Simulation summary

formula, symmetry, case, method, calculated smallest direct gap [eV], measured
NaBiO2, C2/c, -0.75% uniaxial strain along [001], PBE, 1.208, -
Sr2H2ClBr, P4mm, -, GW (G0W0@LDA), 5.935, -
BiGe2SbTe5, P3m1, -, r²SCAN+rVV10, 0.535, -
ScPb2TaO6, P4/mmm, started as P4/mmm, PBEsol, 1.946, -
NaLiGe2Ta2O10, C2, at 8 GPa, HSE06@PBE, 5.493, -
Sn4Ge4Se7Te, Pm, -, HSE06@PBE, 1.087, -
ordered Si0.75Ge0.25O2, Pmmm, -, mBJ, 5.739, -
LaYO3, P3m1, -, rSCAN, 4.869, -
La2PbS4, I-42d, +3% uniaxial strain along [110], HSE06@PBE, 3.450, -
ordered Sc0.5Ga0.5N, P3m1, -, revPBE, 2.222, -
ordered Cd0.5Zn0.5S, P3m1, +4.5% biaxial strain in the (0001) plane, GW (G0W0@PBE), 1.957, -
ordered Mg0.25Zn0.75O, Amm2, -3% uniaxial strain along [010], GW (G0W0@PBEsol), 2.500, "Mg0.25Zn0.75O (alloy, P63mc): band gap = 3.83 eV (film, optical absorption)"